DFT results

We ran MS1 on TiNbCo5Al (Pmm2) (remark: doubtful: it includes the strain energy of another functional's geometry) and found that its formation energy is -0.32 eV per atom.
When Ca2Ir3Si (R-3m) is calculated with MACE-MPA-0 (machine-learned potential), the shear modulus (Hill average) is 53.89 GPa, the Young's modulus (Hill average) is 144.2 GPa, the elastic constant C11 is 227.4 GPa, the elastic constant C12 is 107.2 GPa, the elastic constant C13 is 103.0 GPa and the elastic constant C33 is 252.3 GPa.
When BaGa2PbO6 (R-3) is calculated with SevenNet-0 (machine-learned potential), the formation energy is -1.78 eV per atom.
Experimentally, AgCNS (C2/c) has a band gap of 3.4 eV (powder, nanostructure, diffuse reflectance). We ran CAM-B3LYP on AgCNS (C2/c) and found that its computed band gap is 6.48 eV.
We ran rMS-RPBEl on Ti3AuIn2 (P4/mmm) ((001) biaxial strain, ε = +1.5%) and found that its volume is 18.6 Å³ per atom.
We ran DFT (LDA) on CS2 (P42/mnm) (remark: doubtful) and found that its hole mass (harmonic mean over directions) is 0.967 m_e.
Experimentally, CuBGeS4 (tetragonal) has a density of 3.07 g/cm³ (calculated from lattice parameters, X-ray). We ran DFT-PBEsol on CuBGeS4 (I-4) and found that its density is 3.728 g/cm³, its mean distance to the nearest neighbour is 2.019 Å, its lattice constant a is 5.192 Å, its lattice constant c is 9.097 Å and its mean distance from the Cu site to its 4 nearest neighbours is 2.256 Å.
When TaTiW2 (Fm-3m) is calculated with M11-L, the density of states within about 0.4 eV of the Fermi level is 1.182 states/eV per atom.
We ran MACE-MPA-0 (machine-learned potential) on HfTiSi4 (F222) and found that its volume is 15.2 Å³ per atom.
We ran DFT-HSE06 on SrCaSn2O6 (P4/mmm) (lattice parameters set to BaCaSn2O6 values) and found that its computed band gap is 3.03 eV.
We ran DFT-PBEsol on Rb3RhO4 (I4/mmm) (-3% [100] uniaxial strain, lateral dimensions fixed) and found that its density of states within about 0.2 eV of the Fermi level is 0.525 states/eV per atom, its spin polarisation near the Fermi level is 98.84 %, its largest spin moment on one atom is 0.903 μB, its energy relative to the unstrained cell is 5.380 meV/atom and its uniaxial stress, positive in tension is -2.928 GPa.
We ran LC-ωPBE on Na2ScBiSe2S2 (P2/m) ((001) biaxial strain, ε = +1%) and found that its onset of strong absorption (10 per μm) is 7.686 eV, its reflectance at 589 nm is 12.57 %, its refractive index at 589 nm is 2.099, its extinction coefficient at 589 nm is 0.000, its refractive index at 193 nm is 2.581 and its extinction coefficient at 193 nm is 0.000.
When CrPd6Au2 (C2/m) is calculated with PBEsol+DMFT (remark: not the ground state), the largest lasting moment of a d shell in the paramagnet is 4.226 μB, the largest instantaneous moment of a d shell is 4.330 μB and the mass enhancement of the quasiparticles is 1.885.
When Be2PbS3 (P-3m1) is calculated with DFT-PBEsol, the computed band gap is 0.00 eV.
We ran DFT-HSE06 on NaMoW2Se3 (P21/m) and found that its computed band gap is 0.00 eV.
When Al2SSe2 (Cc) is calculated with optB88-vdW, the computed smallest direct gap is 2.465 eV.
When LaYAl2O6 (R32) is calculated with DFT (LDA), the volume is 10.2 Å³ per atom.
When Sc6IrCo5 (Cmmm) is calculated with MS-PBEl, the density of states within about 0.4 eV of the Fermi level is 0.425 states/eV per atom, the spin polarisation near the Fermi level is 11.41 % and the largest spin moment on one atom is 0.944 μB.
We ran DFT-HSE06 on CdZn5S6 (R3) (ε_[11-20] = +4.5%, uniaxial) and found that its mean transverse strain is -1.299 %.
When ScInTeS5 (P1) is calculated with DFT-HSE06, the electron effective mass is 0.99 electron masses.
When ZrSn2S3Se3 (Cm) is calculated with MACE-MPA-0+D3(BJ) (machine-learned potential) (remark: without LO-TO splitting), the highest zone-center phonon is 292 cm⁻¹.
We ran optB88-vdW on AuPbSeF (P4/nmm) and found that its hole mass (harmonic mean over directions) is 0.433 m_e.
We ran DFT-HSE06 on Pd2AgCu3 (I4/mmm) (ordered I4/mmm structure with 56% unlike-atom pairs) and found that its computed band gap is 0.00 eV.
We ran DFT-HSE06 on a 2D sheet of GeSbGaTe4 (remark: doubtful) and found that its ionization energy is 4.81 eV.
We ran optB88-vdW on Ag2Cd2InGa (Pm) ((001) biaxial strain, ε = +2.4%) and found that its computed band gap is 0.00 eV.
In the lab, unstrained MgTiO3 (geikielite, R-3) shows a band gap of 3.7 eV. We ran DFT-HSE06 on MgTiO3 (Cmcm) (on the lattice of MgSiO3) and found that its computed smallest direct gap is 3.348 eV.
We ran DFT-PBEsol on Zn3CuO (Pm-3m) and found that its bulk modulus is 106 GPa.
We ran DFT-r2SCAN on HgMn2GeO6 (R3) and found that its density is 7.208 g/cm³, its mean distance to the nearest neighbour is 1.939 Å, its lattice constant a is 5.095 Å, its lattice constant c is 14.73 Å and its mean distance from the Hg site to its 6 nearest neighbours is 2.411 Å.
In experiments on LaC2 (I4/mmm), the volume is 16.95 Å³/atom (diffraction). When LaC2 (C2/c) is calculated with DFT-r2SCAN, the volume is 17.3 Å³ per atom.
When SnSiO4 (P321) is calculated with DFT-HSE06, the energy relative to the P63 order is 8.478 meV/atom.
We ran HSE06+D3(BJ) on C6H10Se6 (C2) (at 6 GPa) and found that its computed band gap is 1.56 eV.
We ran r²SCAN+D3(BJ) on C7H7Cl2CuN7 (P-1) (under 3 GPa) and found that its magnetic moment is 0.04 μB per atom.